DFT results

With rev-vdW-DF2, we obtain for SnO in Pca21 a cell volume per atom of 19.5 A^3/atom. Measurements on SnO (P4/nmm) find a volume of 17.48 Å³/atom (diffraction).
Calculations on MnCuS2 in R-3m, No. 166 with PBEsol+DMFT yield a largest local d moment surviving at long times in the paramagnet of 2.090 Bohr magnetons and a maximum short-time (τ = 0) d-shell moment of 2.542 Bohr magnetons.
Calculations on KLaSn2O6 in P4/mmm, No. 123 (+1.2% uniaxial deformation along [100]) with vdW-DF-cx yield an energy difference ΔE with respect to the unstrained lattice of 1.558 meV per atom and a uniaxial stress (tension positive) of 2.925 GPa.
Calculations on Ta5WCo4 in P4/mmm, No. 123 with PBEsol yield a bulk modulus K of 246 GPa.
Calculations on Mo5V in C2/m, No. 12 with MS0 yield a density of states N(E) averaged over approximately E_F ± 0.2 eV of 0.526 states/eV per atom.
With r²SCAN, we obtain for PbSrCrSnO6 in F-43m, No. 216 (remark: doubtful: the average over energy may be far from the value at the Fermi level itself, and can even change the other way) a density of states N(E) averaged over approximately E_F ± 0.2 eV of 0.415 states/eV per atom.
With PBEsol, we obtain for Cr2RhCu in P4/mmm, No. 123 a cell volume per atom of 12.1 A^3/atom.
Calculations on Ta2Pd2AlIn in P-4m2, No. 115 with r²SCAN (remark: doubtful) yield a harmonic mean of the directional hole effective masses of 0.155 mₑ.
With HSE06, we obtain for TaWNb2Si4As4 in I4mm, No. 107 a cell volume per atom of 15.7 A^3/atom.
With OFR2, we obtain for La3Al4Ge2 in C2/m, No. 12 a density of states N(E) averaged over approximately E_F ± 0.2 eV of 0.379 states/eV per atom.
With MACE-MPA-0 (machine-learned potential), we obtain for Mo2Ru3 in P3m1, No. 156 a cell volume per atom of 14.6 A^3/atom.
Calculations on Cd2SeTe in P4/nmm, No. 129 with LAK yield a density of states N(E) averaged over approximately E_F ± 0.2 eV of 0.155 states/eV per atom.
With r²SCAN, we obtain for AgAlS2 in R3m a cell volume per atom of 18.4 A^3/atom. Experimentally, AgAlS2 (P3m1) has a volume of 18.14 Å³/atom (diffraction).
With HSE06, we obtain for HfNi4Au in F-43m, No. 216 an enthalpy of formation of -0.35 eV per atom.
With PBEsol+U, we obtain for Ba2TiSnO6 in P4/mmm, No. 123 (remark: doubtful) a harmonic mean of the directional hole effective masses of 1.093 mₑ.
With WC, we obtain for ZrNbSi2Bi2 in P4mm a calculated band gap of 0.00 eV.